First-principles data

formula	symmetry	case	theory	result	lab value
AsS$_6$Sb$_3$	Pmc2$_1$, #26	Ga at the As position	the study of a defect (r²SCAN+rVV10, against HSE06's band edges)	ΔE$_f$ of the defect at midgap under optimal growth conditions for its formation 0.66 eV	-
O$_5$SrV$_2$	Pmmn, #59	-	r²SCAN+rVV10	crystal density 4.32 g/cm³; energy relative to the most stable decomposition products 17 meV atom⁻¹; atomization energy per atom 6.19 eV atom⁻¹	-
Cu$_3$O$_6$V	Cmc2$_1$, #36	-	r2SCAN meta-GGA	magnetization M 0.00 μ_B/atom	-
YbCuAl2	R-3m	-	r2SCAN meta-GGA	mean atomic volume 17.7 Å³/atom	-
diaspore (AlO(OH))	Pnma	-	r²SCAN+rVV10	effective mass of electrons 0.41 mₑ	-
Ba2NiScAsO3	P4/nmm	-	r2SCAN meta-GGA	calculated VBM–CBM gap 0.00 eV	-
HfO$_8$W$_2$	C2/c, #15	gap: HSE06, wavelength: 589, thickness: 500	r²SCAN with independent particles and HSE06's gap	spread in the absorption edge across light polarizations 0.17 eV; linear absorption coefficient at a wavelength of 589 nm 0.00 per μm; theoretical maximum solar cell efficiency for a film 500 nm thick 0.0 %; IPA optical dielectric constant 4.29; Abbe number V$_d$ 33.7	-
Ag$_2$CdO$_4$Si(112) slab	I$\bar{4}$, #82	-	r2SCAN meta-GGA	γ$_{surf}$ 0.80 J/m^2	-
B$_4$Hf$_3$Nb	Amm2, #38	-	r2SCAN meta-GGA	mean atomic volume 12.5 Å³/atom	-
O$_6$RhSc$_3$	R$\bar{3}$, #148	H interstitial defect	r²SCAN, against HSE06's band edges	donor level below the CBM 1.54 eV; min(E$_T$ − E$_V$, E$_C$ − E$_T$) for the deepest defect level 1.54 eV; defect acceptor level above the valence band edge 2.46 eV; E$_f$(H_i⁺, E$_F$ = E$_{VBM}$) -0.30 eV	-
Fe3Ge	Pm-3m	-	r2SCAN meta-GGA	max. atomic moment 2.73 μ_B; magnetization 1.85 T; Fermi-level spin polarization magnitude 19 %; lowest energy among non-FM spin configurations, referenced to FM 157 meV per magnetic atom	ordered moment 2.2 μB (for Fe, by magnetisation measurements), saturation moment per atom 1.65 μB (cubic L1_2 (ε1), 0 K)
Mn$_7$Na$_{32}$O$_{32}$Sn	P1, #1	-	r²SCAN+U	crystal density 3.00 g/cm³; energy relative to the most stable decomposition products 29 meV atom⁻¹	-
GaN$_3$Ti$_6$	P2$_1$/m, #11	-	r2SCAN meta-GGA	K$_0$ 177 GPa	-
Ga$_2$Te$_3$	Imm2, #44	elements: metals	r2SCAN meta-GGA	minimum anti-site pair energy 2.78 eV	-
Fe$_2$Re$_3$Si$_3$(0001) slab	P6$_3$/mcm, #193	-	r2SCAN meta-GGA	work function 4.31 eV	-
C4H4N2S2	P21/c	-	the study of doping limits (r²SCAN+rVV10, against HSE06's band edges)	n-type Fermi-level pinning position below the conduction band edge 0.67 eV; p-type Fermi-level pinning energy above the valence-band maximum 1.32 eV	-
BeHg$_{17}$Mg$_{18}$S$_{36}$	C2, #5	-	r2SCAN meta-GGA	magnetization M 0.00 μ_B/atom	-
CaGeI4	C2/m	(100) surface	r²SCAN+rVV10	electron affinity E$_{ea}$ calculated with a semilocal XC functional 3.59 eV; semi-local DFT ionization potential (IP) 6.12 eV	-
Al$_6$Lu$_{17}$O$_{36}$Ru	P1, #1	-	HSE06 hybrid DFT	calculated VBM–CBM gap 2.66 eV	-
NTlY$_3$(210) slab	Pm$\bar{3}$m, #221	-	r2SCAN meta-GGA	γ$_{surf}$ 1.45 J/m^2	-
Lu17Al6TcO36	P1	(001) surface	r2SCAN meta-GGA	γ$_{surf}$ 1.47 J/m^2	-
S$_2$SbSc$_4$(130) slab	Cmcm, #63	-	r²SCAN+rVV10	γ$_{surf}$ 0.97 J/m^2	-
Se$_4$SnSrZn	Ama2, #40	-	r2SCAN meta-GGA	magnetization M 0.00 μ_B/atom	-
CuGaHg$_2$Te$_4$	I$\bar{4}$2m, #121	neutral missing Cu atom	r²SCAN+rVV10	change in net spin moment caused by a single vacancy 0.00 μ_B	-